rhombohedral elemental antimony (R-3m) (+1.5% biaxial strain parallel to (11-20)) was studied in PBEsol, where its lattice parameter a equals 4.352 Å, its lattice parameter c equals 11.19 Å, its mass density equals 6.690 g cm⁻³, its avg. NN distance rNN equals 2.917 Å, its min. Sb–1NN distance equals 2.917 Å and its longest Sb bond length in the first coordination shell equals 3.366 Å. Measurements on unstrained Sb (R-3m) find a density of 6.62 g/cm³ (as-cast). Measurements on unstrained Sb (grey, rhombohedral, R-3m) find a = 4.308 Å.
Within PBEsol, Sr2ZrVO6 (P4/mmm) is found to have a lattice parameter a of 4.013 Å, a lattice parameter c of 7.917 Å, a mass density of 5.385 g cm⁻³ and an avg. NN distance rNN of 2.107 Å.
Within PBE+U, Sr2GdMn3O7 (Pmmm) is found to have a lattice parameter a of 3.850 Å, a b-axis length of 4.044 Å and a lattice parameter c of 11.71 Å.
Within PBEsol, PtPdGe2 (Pmc2_1) (uniaxially strained by +3% along [001]) is found to have a lattice parameter a of 3.583 Å, a b-axis length of 6.100 Å, a lattice parameter c of 5.900 Å, a mass density of 11.51 g cm⁻³, an avg. NN distance rNN of 2.502 Å and a min. Pt–1NN distance of 2.489 Å.
Within PBE, Pt4CuAl10 (I4/mmm) is found to have a lattice parameter a of 4.174 Å, a lattice parameter c of 29.71 Å, a mass density of 7.146 g cm⁻³, an avg. NN distance rNN of 2.556 Å, a min. Pt–1NN distance of 2.564 Å and a longest Pt bond length in the first coordination shell of 2.574 Å.
Within PBEsol, Bi2GaInS6 (P-6m2) is found to have a lattice parameter a of 4.250 Å, a lattice parameter c of 15.55 Å, a mass density of 5.425 g cm⁻³, an avg. NN distance rNN of 2.538 Å, a min. In–1NN distance of 2.454 Å and a longest In bond length in the first coordination shell of 2.619 Å.
Ga3AlN4 (P3m1) was studied in PBEsol, where its lattice parameter a equals 3.165 Å, its lattice parameter c equals 10.28 Å, its mass density equals 5.440 g cm⁻³, its avg. NN distance rNN equals 1.925 Å, its min. Ga–1NN distance equals 1.937 Å and its longest Ga bond length in the first coordination shell equals 1.959 Å.
Ni4Cd3Si3 (Pm) was studied in PBEsol (remark: doubtful), where its lattice parameter a equals 5.468 Å.
Within PBEsol, LaCuS2 (P2_1/c) (uniaxially strained by -1% along [010]) is found to have a lattice parameter a of 6.534 Å, a b-axis length of 7.163 Å, a lattice parameter c of 6.851 Å, a mass density of 5.577 g cm⁻³, an avg. NN distance rNN of 2.446 Å and a min. La–1NN distance of 2.835 Å. When LaCuS2 (P21/c) is measured, a = 6.619, b = 7.31, c = 6.926 Å (diffraction, on the paper's own axes). When unstrained LaCuS2 (monoclinic, P21/c) is measured, the density is 5.3 g/cm³ (single crystal, X-ray density).
Within PBE, TaTiN2 (Imm2) is found to have a lattice parameter a of 2.931 Å, a b-axis length of 5.601 Å, a lattice parameter c of 5.068 Å, a mass density of 10.25 g cm⁻³, an avg. NN distance rNN of 2.192 Å and a min. Ta–1NN distance of 2.191 Å.
SnSi4Ge5 (Cm) (uniaxially strained by +1.5% along [010]) was studied in PBEsol, where its lattice parameter a equals 13.20 Å, its b-axis length equals 4.055 Å, its lattice parameter c equals 9.754 Å, its mass density equals 4.350 g cm⁻³, its avg. NN distance rNN equals 2.417 Å and its min. Sn–1NN distance equals 2.588 Å.
In5GaN6 (P3m1) (-3% biaxial strain parallel to (0001)) was studied in PBEsol, where its lattice parameter a equals 3.375 Å, its lattice parameter c equals 17.32 Å, its mass density equals 7.074 g cm⁻³, its avg. NN distance rNN equals 2.075 Å, its min. N–1NN distance equals 1.920 Å and its longest N bond length in the first coordination shell equals 2.167 Å.
SrMgVO4 (I4mm) (at a pressure of 15 GPa) was studied in PBE, where its lattice parameter a equals 3.657 Å, its lattice parameter c equals 11.68 Å, its mass density equals 4.826 g cm⁻³, its avg. NN distance rNN equals 1.932 Å, its min. O–1NN distance equals 1.828 Å and its longest O bond length in the first coordination shell equals 1.991 Å.
WSTe (Pm) was studied in rev-vdW-DF2, where its lattice parameter a equals 5.766 Å, its b-axis length equals 3.347 Å, its lattice parameter c equals 13.62 Å, its mass density equals 8.677 g cm⁻³, its avg. NN distance rNN equals 2.523 Å and its lattice parameter β (conventional cell) equals 90.03 °.
HfTi3O8 (Pmmm) (+0.8% uniaxial strain along [010]) was studied in r2SCAN, where its lattice parameter a equals 3.024 Å, its b-axis length equals 6.626 Å, its lattice parameter c equals 6.600 Å, its mass density equals 5.651 g cm⁻³, its avg. NN distance rNN equals 1.974 Å and its min. Ti–1NN distance equals 1.952 Å.
InAl3N4 (P3m1) (uniaxially strained by -2.4% along [0001]) was studied in PBEsol, where its lattice parameter a equals 3.227 Å, its lattice parameter c equals 10.21 Å, its mass density equals 4.541 g cm⁻³, its avg. NN distance rNN equals 1.901 Å, its min. Al–1NN distance equals 1.861 Å and its longest Al bond length in the first coordination shell equals 1.936 Å.
Cs2TiGe3O9 (P63/m) (+1.5% biaxial strain in the (0001) plane) was studied in PBE, where its lattice parameter a equals 7.428 Å, its lattice parameter c equals 10.47 Å, its mass density equals 4.484 g cm⁻³, its avg. NN distance rNN equals 1.973 Å, its min. O–1NN distance equals 1.743 Å and its longest O bond length in the first coordination shell equals 1.827 Å. Measurements on unstrained Cs2TiGe3O9 (P63/m) find a = 7.191, c = 10.36 Å (diffraction).
Within PBE, CaNiSi2O6 (C2/c) (uniaxially strained by -1% along [001]) is found to have a lattice parameter a of 9.877 Å, a b-axis length of 9.011 Å, a lattice parameter c of 5.243 Å, a mass density of 3.711 g cm⁻³, an avg. NN distance rNN of 1.744 Å and a min. Si–1NN distance of 1.607 Å. Experimentally, CaNiSi2O6 (C2/c) has a = 9.734, b = 8.891, c = 5.228 Å (single crystal, single-crystal X-ray diffraction, on the paper's own axes).
β-bismuth(I) iodide was studied in PBE+D3(BJ), where its lattice parameter a equals 14.55 Å, its b-axis length equals 4.372 Å, its lattice parameter c equals 10.48 Å, its mass density equals 7.075 g cm⁻³, its avg. NN distance rNN equals 3.089 Å and its lattice parameter β (conventional cell) equals 109.0 °. In the lab, it shows a = 14.353, b = 4.423, c = 10.476 Å (beta, monoclinic base-centred, single crystal, 296 K, single-crystal X-ray diffraction, on the paper's own axes).
SrCaHf2O6 (P4/mmm) was studied in PBE, where its lattice parameter a equals 5.843 Å, its lattice parameter c equals 4.131 Å, its mass density equals 6.835 g cm⁻³ and its avg. NN distance rNN equals 2.236 Å.
Zr3NbTi4Si8 (Pmm2) was studied in PBE, where its lattice parameter a equals 3.739 Å, its b-axis length equals 7.641 Å, its lattice parameter c equals 9.010 Å, its mass density equals 5.050 g cm⁻³, its avg. NN distance rNN equals 2.644 Å and its min. Zr–1NN distance equals 2.716 Å.
InGaBi2 (P3m1) was studied in PBE, where its lattice parameter a equals 4.690 Å, its lattice parameter c equals 7.732 Å, its mass density equals 6.791 g cm⁻³ and its avg. NN distance rNN equals 2.843 Å.
Within PBE, ZrTi2Si2Ge (Cmmm) (at 15 GPa) is found to have a lattice parameter a of 3.665 Å, a b-axis length of 4.270 Å, a lattice parameter c of 11.25 Å, a mass density of 5.957 g cm⁻³, an avg. NN distance rNN of 2.579 Å and a min. Zr–1NN distance of 2.710 Å.
Within r2SCAN, cubic stannous telluride (at a pressure of 2 GPa) is found to have a lattice parameter a of 6.271 Å, a mass density of 6.634 g cm⁻³, an avg. NN distance rNN of 3.135 Å, a min. Sn–1NN distance of 3.135 Å, a longest Sn bond length in the first coordination shell of 3.135 Å and a ΔV/V0 of -4.035 %. Experimentally, SnTe (Fm-3m) at ambient pressure has a = 6.313 Å (300 K). Experimentally, SnTe (cubic, Fm-3m) at ambient pressure has a density of 6.445 g/cm³ (298 K).
Sc8InGaAl2N12 (P-1) (-1.5% biaxial strain parallel to (001)) was studied in PBE, where its lattice parameter a equals 6.222 Å, its b-axis length equals 6.223 Å, its lattice parameter c equals 8.272 Å, its mass density equals 4.944 g cm⁻³, its avg. NN distance rNN equals 2.169 Å and its min. Ga–1NN distance equals 2.162 Å.
ThCr2Si2-type BaRu2As2 was studied in PBEsol, where its lattice parameter a equals 4.148 Å, its lattice parameter c equals 12.11 Å, its mass density equals 7.801 g cm⁻³ and its avg. NN distance rNN equals 2.618 Å. Measurements on it find a = 4.152, c = 12.25 Å (ThCr2Si2-type tetragonal, 300 K, powder XRD).
Within PBE+U, Ni2Bi3O7 (Cmc2_1) is found to have a lattice parameter a of 19.76 Å, a b-axis length of 5.761 Å and a lattice parameter c of 5.788 Å.
Within PBEsol, Mg2Cd2O3S (P4/mmm) is found to have a lattice parameter a of 3.390 Å, a lattice parameter c of 9.376 Å, a mass density of 5.447 g cm⁻³ and an avg. NN distance rNN of 2.217 Å.
Within PBEsol, In2SeS (Pmn21) is found to have a lattice parameter a of 4.038 Å, a b-axis length of 10.85 Å, a mass density of 5.795 g cm⁻³ and an avg. NN distance rNN of 2.580 Å.
K2PdO2 (Immm) was studied in PBEsol, where its lattice parameter a equals 3.146 Å, its b-axis length equals 5.274 Å, its lattice parameter c equals 10.18 Å, its mass density equals 4.258 g cm⁻³ and its avg. NN distance rNN equals 2.258 Å. Experimentally, it has a = 8.523, b = 6.089, c = 3.119 Å (X-ray diffraction, on the paper's own axes) and a density of 4.44 g/cm³ (X-ray density, X-ray diffraction).
MoSSe (P63mc) (+2.25% biaxial strain in the (0001) plane) was studied in PBE+D3(BJ), where its lattice parameter a equals 3.284 Å, its lattice parameter c equals 12.27 Å, its mass density equals 5.999 g cm⁻³, its avg. NN distance rNN equals 2.460 Å, its min. Mo–1NN distance equals 2.421 Å and its longest Mo bond length in the first coordination shell equals 2.539 Å.
Within r2SCAN, Ta3Al5 (Pmmm) (+1.2% biaxial strain parallel to (010)) is found to have a lattice parameter a of 3.897 Å, a b-axis length of 4.008 Å, a lattice parameter c of 8.341 Å, a mass density of 8.638 g cm⁻³, an avg. NN distance rNN of 2.779 Å and a min. Al–1NN distance of 2.749 Å.